DFT results

With PBEsol, we obtain for rhombohedral ScGa2AlO6 in R3, no. 146 a volume of 9.9 Å³/atom.
With PBEsol, we obtain for tetragonal AgO4I in I-42m, no. 121 a volume of 15.4 Å³/atom. Experimentally, AgO4I (I41/a) has a volume of 14.51 Å³/atom (diffraction).
With PBEsol, we obtain for monoclinic In4AsPSb2 in Pm, no. 6 a volume of 30.6 Å³/atom.
Calculations on cubic CdMgAl4O8 in F-43m, no. 216 with PBEsol yield a volume of 10.0 Å³/atom.
Calculations on tetragonal Zn2SeS in P-4m2, no. 115 with PET-MAD-S 1.6 (machine-learned potential) yield a volume of 21.1 Å³/atom.
Calculations on orthorhombic FeTeSe in Pmn21, no. 31 with PET-OMAD-S (machine-learned potential) yield a volume of 18.2 Å³/atom.
With PET-MAD-S 1.6 (machine-learned potential), we obtain for orthorhombic Si5Ge2CSn2 in Imm2, no. 44 a volume of 20.9 Å³/atom.
Calculations on W6C5 in C2/m with PBEsol yield a volume of 10.8 Å³/atom.
Calculations on NiSn4 in Ccce with PBEsol yield a volume of 22.2 Å³/atom.
With PBE, we obtain for CdZnSe2 in R3m a volume of 26.6 Å³/atom.
With WC, we obtain for cubic Cs2AgGaF6 in Fm-3m, no. 225 a volume of 16.8 Å³/atom.
Calculations on hexagonal ScCuSi in P-62m, no. 189 with PBEsol yield a volume of 15.0 Å³/atom.
Calculations on ilmenite-type MgSnO3 in R-3 with rigid-ion Morse (force field) yield a volume of 11.5 Å³/atom.
Calculations on monoclinic PbCdSTe in Cm, no. 8 with SevenNet-0 (machine-learned potential) yield a volume of 27.5 Å³/atom.
With PBEsol, we obtain for triclinic Al3GaP3As in P1, no. 1 a volume of 21.0 Å³/atom.
With SevenNet-0 (machine-learned potential), we obtain for HfO2 in P42/nmc a volume of 11.3 Å³/atom. Experiment gives HfO2 (P21/c) a volume of 11.53 Å³/atom (diffraction).